Cs4Pa3PuS12 in Im-3m | r2SCAN+rVV10 | volume 29 Å³ per atom
Hf2CAs in P6_3/mmc, no. 194 | r²SCAN | volume 16 Å³ per atom
Al2Au8Mg in P-1, no. 2 | r²SCAN | volume 17 Å³ per atom
Li4Cu3MnP4O16 in Pm, no. 6 | r2SCAN+U | volume 10 Å³ per atom
Zn5CoZr in P4/mmm, no. 123 | r²SCAN | volume 16 Å³ per atom
Ir2GdB2 in Fddd, no. 70 | r²SCAN | volume 15 Å³ per atom; vs experiment: volume 14.56 Å³/atom (diffraction)
IrY7Br12 in R-3, no. 148 | r2SCAN+rVV10 | volume 31 Å³ per atom
PuNiCsS3 in Cmcm, no. 63 | r2SCAN+rVV10 | volume 26 Å³ per atom
Fe4ThSb12 in Im-3, no. 204 | r²SCAN | volume 22 Å³ per atom
Co3Fe in P4/mmm, no. 123 | r²SCAN | volume 11 Å³ per atom
Ga4InAu3La2 in P-4m2, no. 115 | r²SCAN | volume 21 Å³ per atom
IrGaLi4O6 in C2, no. 5 | r²SCAN | volume 9 Å³ per atom
Sr2Ge2Bi in P4/mbm, no. 127 | r2SCAN+rVV10 | volume 28 Å³ per atom
Ac3PN5 in I4/mcm, no. 140 | r²SCAN | volume 16 Å³ per atom
TbAuIn in P-62m | r²SCAN | volume 23 Å³ per atom; vs experiment: volume 22.49 Å³/atom (diffraction)
UCu2RbBr8 in P-1, no. 2 | r2SCAN+U | volume 35 Å³ per atom